First-principles data

According to PET-OMat-S (machine-learned potential), Hf3Zr5Al4 in Cm has a volume per atom of 21 Å³/atom.

At the optB88-vdW level, Cl2Cs2F4Te in No. 139 shows a ΔH_f of -2.3 eV atom⁻¹.

According to DFT (r2SCAN), GeTi2 in No. 140 has a volume per atom of 16 Å³/atom.

At the DFT (r2SCAN) level, I2LiO6Rb in No. 6 shows a ΔH_f of -1.0 eV atom⁻¹.

At the BEEF-vdW level, AgAsCaS4 in No. 82 shows a volume per atom of 27 Å³/atom.

According to DFT (r2SCAN), Lu2O5Ti in No. 63 has a volume per atom of 14 Å³/atom.

According to DD-r2SCANH, pyrochlore O7Sc2Si2 has a calculated electronic band gap of 6.7 eV.

According to DFT (PBEsol), BaCl5FSi in No. 107 (remark: doubtful) has an orientationally averaged effective hole mass (harmonic average) of 2.479 m₀.

According to WC, CdMgTe4Zn2 in No. 160 has a calculated electronic band gap of 0.8 eV.

At the PET-OMAD-S (machine-learned potential) level, Ti2HfCN2 in Imm2 shows a volume per atom of 10 Å³/atom.

According to DFT (LDA), B3 AlAs (+1.5% biaxial strain in (001), no Poisson relaxation) has a strain energy of 5.140 meV/atom and an average in-plane normal stress (+ tensile, − compressive) of 2.398 GPa.

According to DFT (r2SCAN), AgS6Sb3 in No. 2 (cell parameters taken from AgBi3S6) has a mean nearest-neighbour (NN) spacing of 2.553 Å and an average distance from the Sb site to its first coordination shell of 2.865 Å.

At the PET-MAD-S 1.6 (machine-learned potential) level, AuCu2Zn in No. 47 (remark: without LO-TO splitting) shows a highest Γ-point phonon frequency of 201 cm⁻¹.

At the DFT (LDA) level, Br6CaLi2Mg in No. 146 shows a ΔH_f of -2.0 eV atom⁻¹.

According to PET-MAD-S 1.6 (machine-learned potential), F7KLa2 in No. 65 (remark: without LO-TO splitting) has a highest Γ-point phonon frequency of 483 cm⁻¹.

According to DFT (PBEsol), C6Hf3NbTa2 in No. 164 (cell parameters taken from Ti3Ta2NbC6) has an intrinsic resistivity at 300 K of 11 uOhm cm.

According to DFT (PBEsol), FeLaSi3 in No. 107 has a volume per atom of 17 Å³/atom.

According to DFT (LDA), B6GaHf2 in No. 191 has a calculated electronic band gap of 0.0 eV.

According to AM05, AsGa4PSb2 in No. 156 has a ΔH_f of -0.2 eV atom⁻¹.

At the hybrid DFT (HSE06) level, Mo2N5Nb2Ti in No. 156 shows a DOS within ~0.2 eV of E_F of 0.201 states/eV per atom.

According to DFT (PBEsol), HfPdTiW in No. 99 (cell parameters taken from HfTiNbPd) has a basal-plane ρλ of 9.464 10⁻¹⁶ Ω m² and a ρ_0 × λ (∥ c) of 18.19 10⁻¹⁶ Ω m².

According to DFT (r2SCAN), BaLaS2F in P4/nmm has a lowest zone-center optical phonon frequency (negative if imaginary) of 17.16 cm⁻¹.

According to hybrid DFT (HSE06), Mo3NbW in No. 63 has a ΔH_f of -0.1 eV atom⁻¹.

At the vdW-DF3-opt2 level, GaNaO2 in No. 166 (under biaxial strain of +3% in the (0001) plane) shows a volume per atom of 11 Å³/atom. Experiment gives unstrained GaNaO2 (Pna21) a volume of 13.12 Å³/atom (diffraction).

According to OFR2, NiPd3Zn2 in No. 123 has a net spin moment of 0.1 μB per atom.

At the PET-OMat-S (machine-learned potential) level, Ag2Sb2Sn in No. 166 (remark: doubtful: it relaxed to a cell whose proportions differ from the given one's by over 8%) shows a lowest zone-center optical phonon frequency (negative if imaginary) of 42.85 cm⁻¹.

At the hybrid DFT (HSE06) level, chalcopyrite MgP2Si in No. 122 shows a calculated minimum direct band gap of 2.003 eV. In experiments on MgP2Si (I-42d), the band gap is 2.34 eV (chalcopyrite, UV-vis-NIR transmittance).

At the DFT (r2SCAN) level, BaNiS3 in No. 194 shows a volume per atom of 22 Å³/atom.

At the r2SCAN+D3(BJ) level, Hf2Te6Ti in No. 164 (+2% biaxial strain in (0001), no Poisson relaxation) shows a mean nearest-neighbour (NN) spacing of 2.860 Å, a smallest first-neighbour distance of tellurium of 2.810 Å and a longest Te–X distance (X = first-shell neighbor) of 2.886 Å.

According to hybrid DFT (HSE06), Mg2Zn2Se3S in Pc has a volume per atom of 24 Å³/atom.

According to DFT (PBEsol), hcp Fe in P63/mmc has a volume per atom of 10 Å³/atom. Experimentally, Fe (Im-3m) has a volume of 11.84 Å³/atom (diffraction).

At the r2SCAN-L level, B3 AlP shows a ΔH_f of -0.7 eV atom⁻¹. Experiment gives AlP (F-43m) a formation enthalpy of -166.5 kJ/mol (single crystal, 298 K).